Compound; Symmetry; Case; Theory; Result; experiment
Au2 Ca1 Ge1 S2 Se2; C2; -; HSE06+D3; "calculated direct band gap 2.208 eV; direction-averaged hole mass mh (harmonic mean) 0.570 m_e"; -
Ge2SnS2Te; P-3m1; -; TASK; calculated Eg 0.37 eV; -
Co1 Ir1 Ru4; P3m1; under uniaxial strain of -2.4% in the [11-20] direction; BEEF-vdW; "density of states within about 0.2 eV of the Fermi energy 0.985 states/eV per atom; spin polarisation in the vicinity of the Fermi level -1.69 %; maximum local spin moment 1.481 μB; ΔE vs. the undeformed cell 12.26 meV atom⁻¹; σ_uniaxial (tensile > 0) -12.08 GPa"; -
B1 Ga1 V4; P4/mcc; -; v2-sregTM; calculated Eg 0.00 eV; -
Al4 As4 In1 Sb1; R3m; -; MACE-MPA-0 (machine-learned potential); cell volume per atom 25.7 Å³ per atom; -
Bi2Te3; P-3m1; +1% biaxial strain in the (0001) plane; rev-vdW-DF2; cell volume per atom 36.2 Å³ per atom; unstrained Bi2Te3 (R-3m): volume 33.95 Å³/atom (diffraction)
K2TeCl4Br2; I4/mmm; -; vdW-DF3-opt1; E_f -1.39 eV/atom; -
Ag2 Au1 In4; C2/m; -; PBEsol; "D_calc 9.213 g/cm3; average distance from each atom to its closest neighbor 2.786 Å; lattice parameter a 8.059 Å; b 4.063 Å; unit cell dimension c 9.917 Å; β angle of the conventional unit cell 104.5 degrees"; -
Cu1 Ga4 Mn1 Se8; R3m; +4.5% isotropic strain within the (0001) plane; PBEsol+DMFT; "largest local d moment surviving at long times in the paramagnet 3.896 μB; instantaneous d-shell moment (maximum over sites) 4.021 μB"; -
S1 Sn3 Te2; Cm; -; optB88-vdW; E_f -0.39 eV/atom; -
Ga1 Mn1 Pd2; I4/mmm; -; PBEsol; calculated Eg 0.00 eV; -
Cd7 S1 Se5 Te1; R3m; -; PET-OMat-S (machine-learned potential); lowest optical phonon frequency at Γ (imaginary shown as negative) -39.35 cm-1; -
Al5 As7 Ga3 P1; R3m; at p = 4.5 GPa; PBEsol; direction-averaged hole mass mh (harmonic mean) 0.238 m_e; -
FeB2; Pmmn; -; PBEsol+SOC; density of states within about 0.2 eV of the Fermi energy 0.294 states/eV per atom; -
Pb1 Rb2 S2; Ibam; -; PET-OMAD-S (machine-learned potential); cell volume per atom 35.4 Å³ per atom; -
Cd5Hg2Te7; R3m; -; PET-OMat-S (machine-learned potential); "elastic stiffness c44 11.24 GPa; Poisson's ratio (Voigt–Reuss–Hill average) 0.328; longitudinal sound velocity vl (polycrystalline) 2.907 km/s; S-wave velocity of the polycrystalline material 1.470 km/s; Debye temperature from elastic constants 147.8 K"; -